## Bi4Si3O12 [I-43d]
DD-RSH-CAM results
calculated widest gap near the Fermi level: 6.527 eV
calculated gap between filled and empty levels: 6.527 eV
experiment: optical gap 4.35 eV (single crystal, transmission cut-off wavelength)

## Fr₂KCdF₆ [I4/m, tetragonal], neutral fluorine vacancy defect (site 2 of 2), 30-atom host supercell
SG4 results
remark: doubtful: a label or description may not fit the structure that was computed
density of states within about 0.4 eV of the Fermi level: 0.573 states/eV per atom

## Li₂TeF₆ [P-31m, trigonal]
PBEsol results
mean electronic relative permittivity: 2.737
long-wavelength refractive index (mean over directions): 1.655
birefringence (extraordinary less ordinary index): 0.004

## VPd5 [Cmmm], (010) surface, 17.1 Å film
r2SCAN+rVV10 results
remark: doubtful: it includes the strain energy of another functional's geometry
surface energy: 1.85 J/m²

## GdNbO4 [C2/c]
OFR2 results
largest spin moment on one atom: 6.648 μB

## MgCd₅S₂Te₄ [P1, triclinic], substitutional mercury on the cadmium site (site 4 of 5), 1 out of 10
vdW-DF-cx results
calculated widest gap near the Fermi level: 0.376 eV
calculated gap between filled and empty levels: 0.376 eV

## Pb2FeTaO6 [I4/m], (100) surface, 8.4 Å film
HSE06 results
remark: not the ground state
mean distance to the nearest neighbour: 2.015 Å
distance between the film's outermost nuclei: 8.029 Å
shortest distance between two atoms: 1.800 Å

## hexagonal Mg₃BN₃, substitutional manganese on the boron site, 1 out of 6
B3PW91 results
calculated widest gap near the Fermi level: 2.006 eV
calculated gap between filled and empty levels: 2.006 eV
net spin moment of the cell: 4 μB
largest spin moment on one atom: 3.678 μB